Simulation summary

compound  space group  method  enthalpy of formation [eV/atom]  expt.
Ba2Pd(AsO4)2  C2/m  r²SCAN+rVV10  -2.04  -
Cu6FeO8  Fm-3m  r²SCAN+U+rVV10  -0.84  -
MgMn8Si10O30  P1  HSE06 hybrid DFT  -2.56  -
Pd8PbH4  I4/mmm  r2SCAN meta-GGA  -0.16  -
double perovskite Ba2ScSbO6  -  r2SCAN meta-GGA  -2.95  -
LiCoCrO4  Imma  r²SCAN+U  -1.80  -
BaFe2O4  Cmc2_1  r2SCAN meta-GGA  -2.18  -
AgHg2InSe4  I-42m  r²SCAN+rVV10  -0.36  -
vulcanite CuTe  Pmmn  r²SCAN+rVV10  -0.07  formation enthalpy -23.19 kJ/mol (powder, 298 K, high-speed emf)
BaGdZn2Ge2  P6_3/mmc  r2SCAN meta-GGA  -0.67  -
Y3Rh2Cu  P-3m1  r2SCAN meta-GGA  -0.66  -
TiSbTe  Immm  r²SCAN+rVV10  -0.61  -
KCu2VS4  Ama2  r2SCAN meta-GGA  -0.97  -
AlTiNbO6  Pc  r2SCAN meta-GGA  -3.15  -
CaMg2(PO4)2  P-3  r2SCAN meta-GGA  -2.92  -
TaFeSi2  Immm  r2SCAN meta-GGA  -0.43  -
NiSnSb  P2_1/c  r2SCAN meta-GGA  -0.14  -
Hf2Mn3Ni  R-3m  r2SCAN meta-GGA  -0.26  -
Rb3ErF6  Fm-3m  r²SCAN+rVV10  -3.56  -
Ca3Ir2Ge3  Cmcm  r2SCAN meta-GGA  -0.75  -
ThSiTe  I4/mmm  r²SCAN+rVV10  -1.02  -
BiGeTe3  R-3  r²SCAN+rVV10  -0.19  -
Ca3(BO3)As  P63/mmc  r²SCAN+rVV10  -2.66  -
Cu2TcI6  P21/c  r2SCAN meta-GGA  -0.21  -